First-principles data

ordered Mg$_{0.2}$Zn$_{0.8}$S$_{0.6}$Te$_{0.4}$ (space group R3m) was studied in r2SCAN0, where its calculated energy gap equals 2.26 eV. ordered Mg$_{0.4}$Zn$_{0.6}$S$_{0.2}$Se$_{0.8}$ (space group R3m) (-1.5% biaxial strain in the (10-10) plane) was studied in HSE06, where its calculated energy gap equals 2.72 eV. ordered Li$_2$Sn$_{0.5}$Si$_{0.5}$S$_3$ (space group Cm) was studied in r2SCAN, where its calculated energy gap equals 1.88 eV. Within LDA, CuGa$_2$SbS$_2$ (space group I$\bar{4}$m2) is found to have a calculated energy gap of 0.00 eV. Within rev-vdW-DF2, ordered W$_{0.5}$Mo$_{0.5}$SSe (space group P3m1) is found to have a calculated energy gap of 0.79 eV. Measurements on W0.5Mo0.5SSe (alloy, P63/mmc) find an optical gap of 1.74 eV (nanostructure, UV-Vis absorbance). Within HSEsol, C$_{28}$H$_{24}$N$_2$O$_4$S$_4$ (space group P$\bar{1}$) (at 1 GPa) is found to have a calculated energy gap of 1.59 eV. HfTiS3Se (space group Pm) was studied in HSE12, where its calculated energy gap equals 1.00 eV. PbSnMgTe$_3$ (space group Imm2) (+3% biaxial strain in the (100) plane) was studied in QSGW, where its calculated energy gap equals 0.43 eV. Within HSE06, Ti$_2$IrPtNi$_2$Zn$_2$ (space group P$\bar{4}$m2) is found to have a calculated energy gap of 0.00 eV. ordered RhPSe$_{0.75}$S$_{0.25}$ (space group R3) was studied in evGW0@PBEsol, where its calculated energy gap equals 1.85 eV. BeHg3S4 (space group P-43m) was studied in M06-SX, where its calculated energy gap equals 1.54 eV. Ta$_2$Co$_3$Al$_3$ (space group P4mm) was studied in PBEsol+DMFT, where its calculated energy gap equals 0.00 eV. Within GW (G₀W₀@PBEsol), arsenic trichloride (space group R$\bar{3}$) (at 3 GPa) is found to have a calculated energy gap of 5.12 eV. Ni$_3$Pt$_4$Cu (space group P4/mmm) (+2% uniaxial strain along [001]) was studied in HSE06, where its calculated energy gap equals 0.00 eV. wurtzite indium arsenide (+4.5% shear strain between [0001] and [1-100]) was studied in HSE06, where its calculated energy gap equals 0.38 eV. When InAs (wurtzite, P63mc) is measured, the band gap is 0.44 eV (nanostructure, 300 K, polarized photocurrent spectroscopy). Within AM05, Fe$_3$Co$_4$Sn (space group P4/mmm) is found to have a calculated energy gap of 0.00 eV. C$_4$H$_5$NO$_4$S (space group P$\bar{1}$) (+2% biaxial strain in the (100) plane, other dimensions held) was studied in GW (G₀W₀@r2SCAN), where its calculated energy gap equals 6.72 eV. Within optB88-vdW, CuCdAlSe$_3$ (space group Cm) (on the lattice of CuCdAlS3) is found to have a calculated energy gap of 0.99 eV. Within HSE06+D3, C2H3P (space group Cmc21) is found to have a calculated energy gap of 4.66 eV. Ag7Pt (space group C2/m) was studied in r2SCAN+rVV10, where its calculated energy gap equals 0.00 eV. copper cadmium tin sulfide (space group Pmm2) (on the lattice of Cu2CdSnSe4) was studied in PBEsol, where its calculated energy gap equals 0.00 eV. In the lab, unstrained Cu2CdSnS4 (stannite, I-42m) shows a band gap of 1.29 eV (direct). Within BEEF-vdW, ordered Ba$_{0.5}$Sr$_{0.5}$Mg$_{2.5}$Hg$_{2.5}$ (space group Pmmm) (on the lattice of BaSrMg5Ag5) is found to have a calculated energy gap of 0.00 eV. Within GW (G₀W₀@r2SCAN), C10H4Cl2N2S (space group P-1) (at 3 GPa) is found to have a calculated energy gap of 2.88 eV. Within optPBE-vdW, SbTeSe$_4$ (space group P2/m) is found to have a calculated energy gap of 0.00 eV. Mo2SSe2Te (space group P3m1) (+2% biaxial strain in the (0001) plane) was studied in GW (G₀W₀@HSE06), where its calculated energy gap equals 0.68 eV. Within HSE06, Cr2Cu2SbS6 (space group C2/m) (spins parallel) is found to have a calculated energy gap of 0.55 eV. Sc$_4$AgGa$_2$In (space group R$\bar{3}$m) was studied in PBEsol, where its calculated energy gap equals 0.00 eV. Ag$_2$Cu$_2$CrTe$_4$ (space group C2/m) (on the lattice of Na2Cu2CrTe4) was studied in r2SCAN, where its calculated energy gap equals 0.00 eV. Within evGW@r2SCAN, AuSbS$_2$ (space group Pnma) is found to have a calculated energy gap of 1.26 eV. Within HISS, IrCo$_4$Ag (space group P3m1) is found to have a calculated energy gap of 0.00 eV. sulfur (space group I4/mmm) was studied in sX-LDA, where its calculated energy gap equals 0.00 eV. Experimentally, S (orthorhombic, Fddd) has a band gap of 2.6 eV. cubic antiperovskite Ca$_3$GeO (space group Pm$\bar{3}$m) was studied in WC, where its calculated energy gap equals 0.00 eV. Experimentally, Ca3GeO (Imma) has an optical gap of 0.8 eV (from a Tauc plot for a direct gap, at room temperature, by diffuse reflectance, on a pressed powder).